Simulation summary

compound; symmetry; case; theory; remark; volume per atom [Å^3/atom]; observed
TiNbAl6; C2/m; -3.6% biaxial strain in the (100) plane; PBE; -; 15; -
TiNi15Al4; P4/mmm; -0.75% (110) biaxial strain; EAM (force field); -; 12; -
Ca3Sn2O7; Cmcm; -; r²SCAN; -; 13; -
ordered Sn0.25Si0.25Ge0.5; P3m1; P3m1 configuration, 75% heteroatomic pairs; GFN1-xTB (tight binding); -; 26; -
K4PtPd; R-3m; -; PET-OMat-S (machine-learned potential); -; 39; -
SnGe2O6; C222; -; rigid-ion Morse (force field); -; 19; -
K6ZnS4; P63mc; uniaxially strained by +1.5% along [11-20]; MACE-MPA-0 (machine-learned potential); -; 30; -
strontium hafnate; Amm2; -; PBEsol; doubtful; 14; -
PdPt2Ni3Si6; P4mm; -; PBEsol; -; 13; -
TiTaS4; Cmmm; -; MACE-MPA-0 (machine-learned potential); -; 20; -
dhcp aluminum; -; +1% (0001) biaxial strain; PBE; -; 17; unstrained Al (Fm-3m): volume 16.41 Å³/atom (diffraction)
CoCdSb2S2; Pm; -1% (001) biaxial strain; PET-OMat-S (machine-learned potential); -; 21; -
CGeSi4; Imm2; -; PBEsol; -; 17; -
PbSi2Ge3; C222; -; PET-OMAD-S (machine-learned potential); -; 24; -
A15 V3Au; -; -; vdW-DF-cx; -; 14; V3Au (Pm-3m): volume 15.57 Å³/atom (diffraction)
TaNb2V3N6; Pm; -; PBEsol; -; 10; -